Calculated properties

Within DFT-r2SCAN, trigonal Ti₆Al₂C (P3̄m1, #164) is found to have an energy of formation of -0.5 eV/atom.
tetragonal VMo₅B₄ (P4/m, #83) was studied in DFT-r2SCAN (remark: −2.02 eV on another face), where its adsorption energy of F by r2SCAN equals -1.762 eV.
Within DFT-r2SCAN, Ba2Ga6O11 (Pnnm) is found to have a density of 5.59 g/cm³, an energy above competing phases of -1 meV/atom and a cohesive energy of 5.12 eV/atom.
monoclinic Sr₇Al₁₂ZrO₂₄Se₂ (Cm, #8) was studied in DFT-r2SCAN, where its largest atomic moment equals 0.78 μB, its magnetisation equals 0.00 T and its lead of parallel spins over the best other order equals -2 meV per magnetic atom.
Within DD-RSH-CAM with spin-orbit coupling, tetragonal AgGaS₂ is found to have a theoretical excess of the least direct gap over the band gap by DD-RSH-CAM of 0.00 eV.
Within DFT-r2SCAN, the (010) surface of LaSn2 (Cmmm) (remark: on (010), O next to La, H to La and Sn) is found to have a barrier to splitting adsorbed H2O in r2SCAN of 0.87 eV, a barrier to splitting gaseous H2O in r2SCAN of 0.21 eV and a transition-state energy for splitting H2O in r2SCAN of 0.207 eV.
Within DFT-r2SCAN, the (101) surface of tetragonal TiIr (remark: on (101), with the saddle 0.76 eV below the gas) is found to have a barrier to splitting gaseous H2O in r2SCAN of 0.00 eV.
Within r2SCAN+rVV10, tetragonal SnSe₂ (I4̄2d, #122) is found to have a volume of 30 Å³/atom. In experiments on SnSe2 (P-3m1), the volume is 25.74 Å³/atom (diffraction).
Within band alignment in G0W0 (on r2SCAN's bands), the (101̄0) surface of trigonal BaBAsO₅ (P3₁21, #152) is found to have an ionisation energy by G0W0 at the most stable face of 9.14 eV and an electron affinity by G0W0 at the most stable face of 1.87 eV.
Zn4O(AsO4)2 (P21/c) was studied in DFT-r2SCAN, where its volume equals 12 Å³/atom. When it is measured, the volume is 11.88 Å³/atom (diffraction).
Within DFT-r2SCAN, the (101̄1) surface of rhombohedral ZnAl₁₀O₁₆ (R3m, #160) (remark: may be polar) is found to have a surface energy of 1.8 J/m2.
Within DFT-r2SCAN, Ba2BiIrO6 (R-3) is found to have a shear modulus of 42 GPa and a Young's modulus of 115 GPa.
Within DFT-r2SCAN, Ca2Ni3Ge2 (Pmma) is found to have a bulk modulus of 84 GPa.
Within G0W0 from r2SCAN, hexagonal LuGaO₃ (P6₃cm, #185) (start: r²SCAN) is found to have a least direct gap by G0W0 from r2SCAN of 5.21 eV and an excess of the least direct gap over the band gap by G0W0 from r2SCAN of 0.00 eV.
Within DFT-r2SCAN, cubic Pd₆Ag₂S (Fm3̄m, #225) is found to have a density of 10.20 g/cm³, an energy above competing phases of -10 meV/atom, a cohesive energy of 3.86 eV/atom and a states at Fermi level of 0.30 per eV per atom.
orthorhombic Fe₅Ir (Cmmm, #65) was studied in DFT-r2SCAN, where its energy of formation equals -0.1 eV/atom.
Within DFT-r2SCAN, rhombohedral K₄CdAs₂ (R3̄m, #166) is found to have a shear modulus of 8 GPa and a Young's modulus of 20 GPa.
Within PET-MAD, on structures that it relaxed and DFT didn't, the (10-12) surface of ZrTa2C3 (P-3m1) (remark: on (10−12), with the saddle 0.41 eV below the gas) is found to have a barrier to splitting gaseous H2O by a learned potential, which relaxed the structures of 0.00 eV.
Within r2SCANh, orthorhombic PbMg₁₅Se₈S₈ (Fmm2, #42) is found to have a net moment of 0.0 μB/atom.
An indium-for-germanium substitution (In(Ge)) in monoclinic Cu₂GeO₃ (Cc, #9) was studied in the study of a defect (r2SCAN, along one configuration coordinate), where its width of the defect's emission band at half its height, at 300 K equals 0.19 eV.
The (101̄1) surface of rhombohedral KCd₄As₃ (R3̄m, #166) was studied in DFT-r2SCAN, where its surface energy equals 0.4 J/m2.
Within DFT-HSE06, CeCuGeH (P-3m1) is found to have an energy of formation of -0.6 eV/atom.
Within DFT-r2SCAN, Hf4Cd2O (C2/m) is found to have a bulk modulus of 127 GPa.
monoclinic Sn₈O₈(TeO₄)(SO₄)₇ (C2, #5) was studied in r2SCANh, where its volume equals 13 Å³/atom.
Within DFT-r2SCAN, the (103) surface of orthorhombic HfTaRe (Imma, #74) is found to have a work function of 4.0 eV.
cubic Zr₉Co₇In₁₄ (Fm3̄m, #225) was studied in r2SCAN+rVV10, where its net moment equals 0.1 μB/atom.
The (011) surface of monoclinic LaGaTe₂ (P2₁/m, #11) was studied in PET-MAD, where its adsorption energy of whole H2 by a learned potential, which relaxed the structures equals -0.14 eV.
orthorhombic NbMoB (Cmcm, #63) was studied in DFT-PBEsol, where its net moment equals 0.0 μB/atom.
Within DFT-r2SCAN, the (112̄1) surface of hexagonal GdNiZn (P6̄2m, #189) (remark: on the GdNi side of (11−21), next to Gd and Ni) is found to have an energy of H2S's fragments side by side in r2SCAN of -2.47 eV.
orthorhombic K₂LiAlP₂ (Ibam, #72) was studied in r2SCAN+rVV10, where its energy of formation equals -0.8 eV/atom.
Within DFT-r2SCAN, Sc2Ir5AlB2 (P4/mbm) is found to have a bulk modulus of 249 GPa.
The (111) surface of orthorhombic UMoC₂ (Pnma, #62) was studied in DFT-PBEsol, where its surface energy equals 2.7 J/m2.